compound	space group	experiment	functional	result
BaPb2S3	Immm	-	r2SCAN shifted to the HSE06 gap+SOC	n(0) 3.12; ε_inf 9.71; refractive index at 589 nm 3.73; long-wavelength birefringence 0.265; birefringence (λ = 589 nm) 0.444; photon energy at which the direct absorption coefficient reaches 1 μm⁻¹ 1.55 eV
C₁₃H₁₄AgClN₂O₄S₂	P1̄	-	r2SCAN+rVV10 shifted to the HSE06 gap	n(0) 1.82; ε_inf 3.31; refractive index at 589 nm 1.87; long-wavelength birefringence 0.328; birefringence (λ = 589 nm) 0.371; Abbe number Vd 21
Tl₃YCl₆	C2	-	r2SCAN+rVV10 shifted to the HSE06 gap	n(0) 1.85; ε_inf 3.42; refractive index at 589 nm 1.90; long-wavelength birefringence 0.054; birefringence (λ = 589 nm) 0.060; Abbe number Vd 24
C₃H₃N₅O₄	P2₁/c	-	r2SCAN+rVV10 shifted to the HSE06 gap	n(0) 1.75; ε_inf 3.05; refractive index at 589 nm 1.79; long-wavelength birefringence 0.255; birefringence (λ = 589 nm) 0.285; Abbe number Vd 24
K₃V₂Cl₇	I4/mmm	-	r2SCAN+U+rVV10 shifted to the HSE06 gap	n(0) 1.70; ε_inf 2.87; refractive index at 589 nm 1.72; long-wavelength birefringence 0.002; birefringence (λ = 589 nm) 0.003; Abbe number Vd 42
La₄Co₃MnO₁₂	P1̄	-	r2SCAN+U shifted to the HSE06 gap	n(0) 2.98; ε_inf 8.91; refractive index at 589 nm 2.20; long-wavelength birefringence 0.036; birefringence (λ = 589 nm) 0.183; photon energy at which the direct absorption coefficient reaches 1 μm⁻¹ 1.35 eV
Mn₄(PO₄)₃	P1̄	-	r2SCAN+U shifted to the HSE06 gap	n(0) 1.77; ε_inf 3.15; refractive index at 589 nm 1.86; long-wavelength birefringence 0.196; birefringence (λ = 589 nm) 0.705; photon energy at which the direct absorption coefficient reaches 1 μm⁻¹ 2.00 eV
potassium nitrite	Cm	KNO2 (R-3m): refractive index 1.466 (at 589 nm, in the basal plane)	r2SCAN shifted to the HSE06 gap	n(0) 1.48; ε_inf 2.20; refractive index at 589 nm 1.50; long-wavelength birefringence 0.313; birefringence (λ = 589 nm) 0.337; Abbe number Vd 42
BaPbBe₂F₈	C2/m	-	r2SCAN shifted to the HSE06 gap+SOC	n(0) 1.53; ε_inf 2.33; refractive index at 589 nm 1.54; long-wavelength birefringence 0.029; birefringence (λ = 589 nm) 0.029; Abbe number Vd 54
Pb₂CdO₂I₂	C2/m	-	r2SCAN+rVV10 shifted to the HSE06 gap	n(0) 2.40; ε_inf 5.74; refractive index at 589 nm 2.53; long-wavelength birefringence 0.137; birefringence (λ = 589 nm) 0.175; Abbe number Vd 13
Cs₂Cu₂ThSe₄	C2/m	-	r2SCAN+rVV10 shifted to the HSE06 gap	n(0) 2.45; ε_inf 6.02; refractive index at 589 nm 2.70; long-wavelength birefringence 0.228; birefringence (λ = 589 nm) 0.325; photon energy at which the direct absorption coefficient reaches 1 μm⁻¹ 2.08 eV
TlZrPS₅	P1̄	-	r2SCAN+rVV10 shifted to the HSE06 gap	n(0) 2.45; ε_inf 6.00; refractive index at 589 nm 2.63; long-wavelength birefringence 0.140; birefringence (λ = 589 nm) 0.206; photon energy at which the direct absorption coefficient reaches 1 μm⁻¹ 2.79 eV
spinel magnesium gallium oxide	Fd3̄m	refractive index 2 (spinel, single crystal, at 300 nm, ellipsometry)	r2SCAN shifted to the HSE06 gap	n(0) 1.80; ε_inf 3.25; refractive index at 589 nm 1.83; Abbe number Vd 53; photon energy at which the direct absorption coefficient reaches 1 μm⁻¹ 5.58 eV; theoretical E_onset − Eg 0.44 eV
Ba₃ScGa₂O₈	C2/m	-	r2SCAN shifted to the HSE06 gap	n(0) 1.94; ε_inf 3.75; refractive index at 589 nm 2.03; long-wavelength birefringence 0.195; birefringence (λ = 589 nm) 0.329; photon energy at which the direct absorption coefficient reaches 1 μm⁻¹ 2.60 eV
half-Heusler ScPdBi	F4̄3m	-	r2SCAN shifted to the HSE06 gap+SOC	n(0) 4.68; ε_inf 21.9; refractive index at 589 nm 4.40; photon energy at which the direct absorption coefficient reaches 1 μm⁻¹ 0.56 eV; theoretical E_onset − Eg 0.29 eV; photon energy at which the direct absorption coefficient reaches 10 μm⁻¹ 0.98 eV
VAsO₄	Pnna	-	r2SCAN shifted to the HSE06 gap	n(0) 2.40; ε_inf 5.78; refractive index at 589 nm 2.56; long-wavelength birefringence 0.118; birefringence (λ = 589 nm) 0.118; photon energy at which the direct absorption coefficient reaches 1 μm⁻¹ 2.93 eV
Sr₄Tc₃O₁₀	I4/mmm	-	r2SCAN shifted to the HSE06 gap	n(0) 2.38; ε_inf 5.64; refractive index at 589 nm 2.55; long-wavelength birefringence 0.080; birefringence (λ = 589 nm) 0.131; Abbe number Vd 8.4
CsHgAl2Cl8	R-3	-	r2SCAN+rVV10 shifted to the HSE06 gap	n(0) 1.74; ε_inf 3.01; refractive index at 589 nm 1.77; long-wavelength birefringence 0.005; birefringence (λ = 589 nm) 0.006; photon energy at which the direct absorption coefficient reaches 1 μm⁻¹ 3.70 eV
RbNi(CN)₂Br	I4/mmm	-	r2SCAN shifted to the HSE06 gap	n(0) 1.77; ε_inf 3.15; refractive index at 589 nm 1.83; long-wavelength birefringence 0.042; birefringence (λ = 589 nm) 0.104; Abbe number Vd 18
Cs₂Tm₂HfTe₆	C2/m	-	r2SCAN+rVV10 shifted to the HSE06 gap	n(0) 2.60; ε_inf 6.78; refractive index at 589 nm 3.23; long-wavelength birefringence 0.267; birefringence (λ = 589 nm) 0.803; photon energy at which the direct absorption coefficient reaches 1 μm⁻¹ 2.11 eV
X2-yttrium monosilicate	-	refractive index 1.8 (at 420 nm, at emission peak wavelength), electronic permittivity 3.12 (middle principal value, infrared generalized ellipsometry)	r2SCAN shifted to the HSE06 gap	n(0) 1.78; ε_inf 3.15; refractive index at 589 nm 1.80; long-wavelength birefringence 0.023; birefringence (λ = 589 nm) 0.025; Abbe number Vd 57
C₁₁H₁₈Cl₂N₄OZn	P1̄	-	r2SCAN+rVV10 shifted to the HSE06 gap	n(0) 1.69; ε_inf 2.84; refractive index at 589 nm 1.71; long-wavelength birefringence 0.151; birefringence (λ = 589 nm) 0.165; Abbe number Vd 39
NbV₃O₁₀	P4̄m2	-	r2SCAN+rVV10 shifted to the HSE06 gap	n(0) 2.27; ε_inf 5.16; refractive index at 589 nm 2.39; long-wavelength birefringence 0.172; birefringence (λ = 589 nm) 0.234; photon energy at which the direct absorption coefficient reaches 1 μm⁻¹ 3.08 eV
K2GeSe4	P21/c	-	r2SCAN+rVV10 shifted to the HSE06 gap	n(0) 2.26; ε_inf 5.13; refractive index at 589 nm 2.45; long-wavelength birefringence 0.185; birefringence (λ = 589 nm) 0.207; Abbe number Vd 6.9